DFT results

Crystal  Space group  System  Functional  Remark  Result  measured
orthorhombic GeO₄Si  Cmmm  indium on the silicon site (In_Si), 1 in 4  vdW-DF-cx  -  theoretical largest gap near EF 2.185 eV; theoretical occupied-unoccupied gap 0.000 eV  -
trigonal MgO₄Zn₃  P3m1  neutral zinc monovacancy (V_Zn) (site 1 of 3), 32-atom cell  PBE  doubtful: the moment doesn't fit the electron count, so bands are partly filled on this k-mesh  theoretical largest gap near EF 1.296 eV; theoretical occupied-unoccupied gap 0.000 eV  Mg0.25Zn0.75O (alloy, wurtzite, P63mc): band gap 3.8 eV (film, 300 K, optical absorption)
hexagonal MoS₈W₃  P6̄m2  neutral molybdenum antisite on the tungsten site (Mo_W) (site 2 of 2), 36-atom cell  HSE06@PBE  -  theoretical largest gap near EF 1.406 eV; theoretical occupied-unoccupied gap 1.406 eV  Mo0.25W0.75S2 (alloy, P63/mmc): band gap 2.27 eV (1 layer, 300 K, scanning tunnelling spectroscopy)
rutile hafnia  P4₂/mnm  fluorine on the oxygen site (F_O), 12.5% F  HSEsol  -  theoretical largest gap near EF 4.396 eV; theoretical occupied-unoccupied gap 0.377 eV; total spin moment ms of the cell 0.997 Bohr magnetons; max. atomic spin moment ms 0.364 Bohr magnetons  undoped HfO2 (monoclinic, P21/c): band gap 5.7 eV
SbSeI  Pnma  Pb substituting for Sb, 12.5% Pb  LDA  -  theoretical largest gap near EF 1.214 eV; theoretical occupied-unoccupied gap 0.000 eV  undoped SbSeI (SbSI type, Pnma): band gap 1.61 eV
trigonal Cd₄S₃Se  P3m1  -  HSE06+D3(BJ)  -  theoretical largest gap near EF 1.873 eV; theoretical occupied-unoccupied gap 1.873 eV  -
monoclinic Ge₄SSe₃  Pm  -  LDA  -  theoretical largest gap near EF 0.382 eV; theoretical occupied-unoccupied gap 0.382 eV  GeS0.25Se0.75 (alloy, Pnma): band gap 1.27 eV (nanostructure, diffuse reflectance)
Al8As7Sb  Pm  neutral Al-on-As antisite (site 6 of 7), 32-atom cell  r²SCAN  doubtful: the moment doesn't fit the electron count, so bands are partly filled on this k-mesh  theoretical largest gap near EF 0.927 eV; theoretical occupied-unoccupied gap 0.000 eV  -
8H-silicon carbide  P6₃mc  boron on the carbon site (B_C) (site 1 of 4), 3.12% B  PBE+D3(BJ)  -  theoretical largest gap near EF 1.097 eV; theoretical occupied-unoccupied gap 0.000 eV  undoped SiC (8H, P63mc): band gap 2.86 eV (indirect, exciton gap)
wurtzite AlP  P63mc  -  RPBE+D3  -  theoretical largest gap near EF 2.025 eV; theoretical occupied-unoccupied gap 2.025 eV  AlP (F-43m): band gap 2.43 eV
monoclinic zinc hexafluorostannate  Pm  -  HSE06@PBE  -  theoretical largest gap near EF 3.942 eV; theoretical occupied-unoccupied gap 3.942 eV  -
cubic Cl₃IK₄  Pm3̄m  neutral interstitial oxygen (Oᵢ), 32-atom cell  PBE0@PBE  -  theoretical largest gap near EF 5.042 eV; theoretical occupied-unoccupied gap 5.042 eV  -